DFT results

* fluorite-type CoSi₂(110) surface, 9.4 Å thick: DFT (PBEsol) work function 4.97 eV; vs lab value: CoSi2 (Fm-3m): work function 4.77 eV (photoemission in ultrahigh vacuum)
* Li4GeS4 in Cmcm: DFT (PBE) (remark: doubtful) hole mass (harmonic mean over directions) 1.132 m_e